When chalcopyrite LiInS2 (I-42d) is calculated with r²SCAN+rVV10, the bulk modulus B is 43 GPa. We ran r²SCAN+U on Ba4Cu3F2O6 (I4/mmm) and found that its bulk modulus B is 95 GPa. We ran GGA-PBEsol on PScSe (Pnma) and found that its bulk modulus B is 91 GPa. When Pr5In2As4 (I4/mmm) is calculated with r2SCAN meta-GGA, the bulk modulus B is 69 GPa. We ran GGA-PBEsol on C2Hf3Hg2N2Zr2 (R-3m) and found that its bulk modulus B is 169 GPa. When Fe2As (diiron arsenide) (R-3m) is calculated with r2SCAN meta-GGA, the bulk modulus B is 115 GPa. Measurements on Fe2As (P4/nmm) find a bulk modulus of 168.6 GPa (high-pressure synchrotron X-ray diffraction). When GeO4Ti (I-4m2) is calculated with r2SCAN meta-GGA, the bulk modulus B is 204 GPa. When N5ThY4 (C2/m) is calculated with r2SCAN meta-GGA, the bulk modulus B is 170 GPa.